Q: What does PBE give for WRuIr2O8 (space group Cmmm, no. 65)?
A: The electronic density of states near the Fermi level (within about 0.4 eV) is 0.399 states/eV per atom.

Q: What does SCAN give for the (111) surface of Mg2OsH6 (space group Fm-3m) (15.3 Å film)?
A: The ionization energy is 5.33 eV.

Q: What does HSE06@PBE give for the (11-20) ordered Mg0.5Hg0.5Se surface (space group R3m, no. 160) (8.6 Å film)?
A: The theoretical smallest valence-to-conduction band gap at the same k-point is 2.173 eV.

Q: What does HSE06 give for a 2D form of HfSe2 (hafnium diselenide) (under -0.8% of biaxial strain in its plane)?
A: The theoretical maximum bandgap in the neighbourhood of the Fermi energy is 1.030 eV and the theoretical ε(lowest unoccupied) − ε(highest occupied) is 1.030 eV.

Q: What does PET-OMat-S (machine-learned potential) give for the (110) surface of GeNiSi (space group F-43m) (9.8 Å film)?
A: The surface energy σ is 0.94 J/m².

Task: estimate the PBE result for a (110) slab of CsCl (cesium chloride) (space group Pm-3m, no. 221) (8.4 Å film).
Answer: E_vac − E_CBM 0.96 eV

Q: What does vdW-DF-C09 give for a vanadium-on-Mo substitution (next to 3 S and 3 Se) in W2Mo2S7Se (space group P3m1, no. 156) (16.7% V) (remark: doubtful)?
A: The total spin moment ms of the cell is 0.204 μB and the largest local spin magnetic moment μ_spin is 0.097 μB.

Q: What does PBE+D4 give for Li2AgAl (space group F-43m, no. 216) (remark: doubtful: it includes the strain energy of another functional's geometry)?
A: The enthalpy of formation is -0.21 eV per atom.

Task: estimate the LDA result for RuCoSi2 (space group P4/mmm, no. 123).
Answer: electronic density of states near the Fermi level (within about 0.2 eV) 0.480 states/eV per atom and ⟨vF⟩ 3.802 10⁵ m/s

Q: What does r2SCAN give for the (11-20) InGaAsSb surface (space group P3m1, no. 156) (4.3 Å film)?
A: The E_vac − E_CBM is 3.77 eV.

Q: What does MACE-MPA-0 (machine-learned potential) give for a neutral vacancy on the Ga sublattice in In2GaAlO6 (space group R3, no. 146) (40-atom cell, from the pure elements)?
A: The formation energy E_f is 8.25 eV.

Task: estimate the PW91 result for the (001) C54 titanium disilicide surface (space group Fddd, no. 70) (6.4 Å film).
Answer: work function Φ 3.81 eV
When TiSi2 (Fddd) is measured, the work function is 4 eV.

Q: What does PBEsol give for Hf4ZrN5 (space group C2/m)?
A: The lattice parameter a is 5.510 Å, the unit cell dimension b is 3.183 Å and the unit cell dimension c is 13.15 Å.

Q: What does MACE-MPA-0 (machine-learned potential) give for YAlO3 (yttrium orthoaluminate) (space group R-3c, no. 167)?
A: The enthalpy of formation is -3.43 eV per atom.
As measured, YAlO3 (perovskite, Pnma) has a formation enthalpy of -1813.4 kJ/mol (298 K).

Q: What does SevenNet-0 (machine-learned potential) give for Ba2ZrTiO6 (space group Pmm2, no. 25)?
A: The cell volume per atom is 14.5 Å³ per atom.

Task: estimate the PBE result for a slab model of the (010) surface of GaAl2As3 (about 12 Å thick ({110} on the underlying cubic axes)).
Answer: theoretical smallest valence-to-conduction band gap at the same k-point 1.437 eV

Q: What does HSE06 give for ordered W0.75Mo0.25Te2 (space group Pm, no. 6)?
A: The theoretical band gap is 0.00 eV.

Task: estimate the LDA result for rutile tin dioxide (under +3% of biaxial strain in the (001) plane).
Answer: lattice parameter a 4.872 Å
Measurements on unstrained SnO2 (P42/mnm) find a = 4.74 Å.

Q: What does HSE06@PBE give for CdAs2 (cadmium diarsenide) (space group I4_122, no. 98)?
A: The theoretical band gap is 0.78 eV.
Experiment gives it a band gap of 1.0 eV (approximate value, crystalline).

Q: What does PBEsol give for the (10-11) hexagonal lutetium oxide surface (8.1 Å film)?
A: The nearest-neighbor distance averaged over all atoms is 2.188 Å, the slab thickness between the outermost nuclei is 7.175 Å and the smallest interatomic separation is 2.128 Å.

Q: What does PBEsol give for CoCu (space group R-3m, no. 166)?
A: The electronic density of states near the Fermi level (within about 0.4 eV) is 0.991 states/eV per atom, the spin polarization near the Fermi level is -62.97 % and the largest local spin magnetic moment μ_spin is 1.566 μB.

Q: What does LDA give for the (001) rock-salt titanium nitride surface (space group Fm-3m, no. 225) (4.2 Å film)?
A: The electronic density of states near the Fermi level (within about 0.2 eV) is 0.507 states/eV per atom.

Q: What does LDA give for the (11-20) In2AlSb3 surface (space group P3m1, no. 156) (6.7 Å film)?
A: The nearest-neighbor distance averaged over all atoms is 2.708 Å, the slab thickness between the outermost nuclei is 5.135 Å and the smallest interatomic separation is 2.617 Å.

Q: What does PBE give for a Sb-on-Ge substitution (site 1 of 2) in ordered Ge1.5Sn1.5N4 (space group C2, no. 5) (1 in 6)?
A: The theoretical maximum bandgap in the neighbourhood of the Fermi energy is 0.264 eV and the theoretical ε(lowest unoccupied) − ε(highest occupied) is 0.000 eV.

Q: What does PBE give for a neutral Bi-on-Se antisite in a sheet of BiSbSeTe2 (20-atom cell)?
A: The work function Φ is 4.96 eV.

Task: estimate the PBE result for the (110) C1b NiMnSb surface (4.2 Å film) (remark: doubtful: the average over energy may be far from the value at the Fermi level itself, and can even change the other way).
Answer: spin polarization near the Fermi level 66.17 %

Q: What does revTPSS give for FeO (space group Fm-3m)?
A: The electronic density of states near the Fermi level (within about 0.4 eV) is 0.692 states/eV per atom, the spin polarization near the Fermi level is -96.61 % and the largest local spin magnetic moment μ_spin is 3.622 μB.
In experiments on it, the ordered moment is 4.03 μB (for Fe, for the composition Fe₀.₉₉O, at 8 K, by neutron diffraction, on a powder).

Task: estimate the PBEsol result for the (010) surface of Nb2AsP (space group Imm2) (6.8 Å film).
Answer: electronic density of states near the Fermi level (within about 0.2 eV) 0.583 states/eV per atom

Task: estimate the PBEsol result for a neutral vacancy on the Sc sublattice in rhombohedral copper scandium oxide (28-atom cell).
Answer: average outward displacement of the defect's nearest neighbors 0.264 Å and largest displacement of a host atom 0.320 Å

Q: What does PBE give for Rb2HfF6 (rubidium hexafluorohafnate) (space group P-3m1, no. 164)?
A: The enthalpy of formation is -3.47 eV per atom.

Q: What does SevenNet-l3i5 (machine-learned potential) give for the (010) ordered Ta0.5Nb0.5P surface (space group Cm, no. 8) (6.7 Å film)?
A: The surface energy σ is 2.28 J/m².

Task: estimate the PBE+D3(BJ) result for Sn3S4Se2 (space group Cm, no. 8).
Answer: lattice parameter a 19.34 Å, unit cell dimension b 3.727 Å, unit cell dimension c 5.884 Å, D_calc 5.030 g/cm^3, nearest-neighbor distance averaged over all atoms 2.614 Å and angle β between the conventional lattice vectors a and c 90.03 degrees